Computed values

TaNb2CN2 (space group Immm) by PET-MAD-S 1.6 (machine-learned potential) → V/N 11.0 A^3/atom
nickel monoaluminide (NiAl) (space group R-3m), point defect Pd_Ni, biaxial ε∥ = +1.6% in (0001) ({111} in cubic indices), 1/16 substitution by PBEsol → density of states within about 0.4 eV of the Fermi energy 0.493 states/eV per atom
PtPdGeSi (space group Pmc2_1) by vdW-DF-C09 (remark: doubtful: it includes the strain energy of another functional's geometry) → heat of formation -0.51 eV per atom
NiAl2 (space group Immm), (001) face, film 12.0 angstroms in thickness by PBE → work function Φ 4.12 eV
ThCu2H2 (space group P6/mmm) by r2SCAN → unit-cell edge length a 4.238 Å, c-axis lattice parameter 3.945 Å
Li2CdZnP2 (space group R3m), (11-20) face, film 6.3 angstroms in thickness by PBEsol → calculated energy band gap 0.86 eV
hexagonal Gd2O3 (space group P-3m1) by PBEsol → V/N 13.9 A^3/atom; vs experiment: Gd2O3 (Ia-3): volume = 15.70 Å³/atom (diffraction)
Pb4SnS4Te (space group Cm), neutral point defect Vac_S (site 4 of 4), cell size N_atoms = 30 by PBE → calculated highest occupied to lowest unoccupied eigenvalue gap 0.071 eV
Pt4GeSi3 (space group Pmc2_1) by PBEsol → density of states within about 0.4 eV of the Fermi energy 0.263 states/eV per atom
GaAl3As3Sb (space group Cm) by PET-OMAD-S (machine-learned potential) → heat of formation -0.32 eV per atom
TaNbAsP (space group Imm2), point defect Si_P, 20% Si-doped by PBE → density of states within about 0.4 eV of the Fermi energy 0.297 states/eV per atom
mercury(II) telluride (HgTe) (space group F-43m) by PBEsol → unit-cell edge length a 6.510 Å, crystallographic density Dx 7.902 g/cc, mean nearest-neighbour (NN) spacing 2.819 Å, average nearest-neighbor distance around Te (CN = 4) 2.819 Å; vs experiment: a = 6.453 Å (zincblende, 300 K), density = 8.081 g/cm³ (single crystal, 290 K)
InGa3Sb4 (space group P-43m) by PBEsol → crystallographic density Dx 5.598 g/cc, mean nearest-neighbour (NN) spacing 2.679 Å, unit-cell edge length a 6.219 Å, average nearest-neighbor distance around In (CN = 4) 2.781 Å, average nearest-neighbor distance around Ga (CN = 4) 2.665 Å
ZrNi5 (space group F-43m), neutral point defect Vac_Zr, cell size N_atoms = 24 by LDA → average outward displacement of the defect's nearest neighbors -0.013 Å, largest displacement of a host atom 0.025 Å
Zn2SiGeAs4 (space group I-4), point defect In_Si, 1 in every 4 substituted by r2SCAN → unit-cell edge length a 5.645 Å, c-axis lattice parameter 11.26 Å, mean distance between the dopant and its 4 nearest neighbours 2.589 Å, relative change in mean atomic volume 1.944 %
hafnium zirconate (HfZrO4) (space group I4_1/a), (110) face, film 3.6 angstroms in thickness by vdW-DF-cx (remark: doubtful: it includes the strain energy of another functional's geometry) → specific surface energy 1.26 J/m^2
SnGe3Si2N8 (space group Pm), neutral point defect Vac_Ge (site 1 of 3), supercell size: 28 atoms, reference: pure elements by PBE → formation energy E_f 8.69 eV
B2NP (space group R3m), (11-20) face, film 7.2 angstroms in thickness by rSCAN → E_vac − E_CBM 4.73 eV
HfZrTi2O8 (space group Pmmm) by SevenNet-0 (machine-learned potential) → heat of formation -3.21 eV per atom
NbReSi (space group P31m), point defect Ge_Si (6-fold site), 1 in every 9 substituted by AM05 (remark: doubtful: it includes the strain energy of another functional's geometry) → energy of substitution 1.17 eV
In2GaAs2Sb (space group Imm2), (100) face, film 8.6 angstroms in thickness by PBEsol → E_vac − E_VBM 4.86 eV
W2Se3S (space group Cm), two-dimensional (2D) nanosheet, layer number N = 1 by HSE06@PBE → calculated energy band gap 2.12 eV
iron monoboride (FeB) (space group Cmcm), (001) face, film 4.4 angstroms in thickness by PBE (remark: doubtful: it includes the strain energy of another functional's geometry) → specific surface energy 3.04 J/m^2
TaVO5 (space group P2_1/m), (010) face, film 5.6 angstroms in thickness by PBEsol → specific surface energy 0.57 J/m^2
InGaN2 (space group Pmc2_1) by GW (G0W0@PBE) → calculated energy band gap 1.19 eV; vs experiment: In0.5Ga0.5N (alloy, wurtzite, P63mc): band gap = 1.75 eV (film, 295 K, optical absorption)
NbTa2O6 (space group P-3m1), (10-10) face, film 9.4 angstroms in thickness by MACE-MPA-0 (machine-learned potential) → specific surface energy 0.60 J/m^2
Nb2CN (space group P4/mmm) by PBEsol → density of states within about 0.2 eV of the Fermi energy 0.414 states/eV per atom, mean magnitude of the group velocity on the Fermi surface 8.358 10⁵ m/s
CaInAl2As (space group P3m1) by PBE → V/N 24.6 A^3/atom
Co (space group Fm-3m), (111) surface, 6.1 Å film by PBE → work function Φ 5.01 eV; vs experiment: Co (fcc, Fm-3m): work function = 5 eV
Cd3SeTe2 (space group Imm2) by r2SCAN → heat of formation -0.62 eV per atom
antimony(III) bromide (SbBr3) (space group C2/m) by SCAN (remark: doubtful: it includes the strain energy of another functional's geometry) → heat of formation -0.78 eV per atom; vs experiment: SbBr3 (phase not stated): formation enthalpy = -0.672 eV/atom (298 K)
InAlNSb (space group R3m), neutral Sb vacancy, 28-atom cell, from the pure elements by r2SCAN → formation energy E_f 0.80 eV